[r2SCAN] Fe₃Al (Fm3̄m, #225): average volume per atom = 12 Å^3/atom
[PBEsol] SrGa₂O₄ (Fd3̄m, #227): average volume per atom = 13 Å^3/atom; vs experiment: SrGa2O4 (P21/c): volume 14.42 Å³/atom (diffraction)
[AFQMC] cubic CdF₂: average volume per atom = 13 Å^3/atom; vs experiment: volume 13.03 Å³/atom (diffraction)
[PBEsol] Cu₂Al₂S₂TeSe (P1, #1): average volume per atom = 21 Å^3/atom
[MS1] InAl₂PAs₂ (Imm2, #44), at 4 GPa: average volume per atom = 23 Å^3/atom
[SevenNet-0 (machine-learned potential)] SrCa3S4 (R-3m): average volume per atom = 24 Å^3/atom
[rVV10] RuSeF (P3m1): average volume per atom = 17 Å^3/atom
[HSE06] CdZnGe₂As₄ (I4̄, #82): average volume per atom = 24 Å^3/atom
[r2SCAN] Cd₄Hg₂Se₄TeS (Cm, #8): average volume per atom = 29 Å^3/atom
[optB88-vdW] In₂Ga₂PSb₃ (P3m1, #156): average volume per atom = 30 Å^3/atom
[vdW-DF2] Cu₆SnWSe₄S₄ (Imm2, #44): average volume per atom = 24 Å^3/atom
[r2SCAN] Sr₃Ti₂ZrO₉ (P3̄m1, #164): average volume per atom = 13 Å^3/atom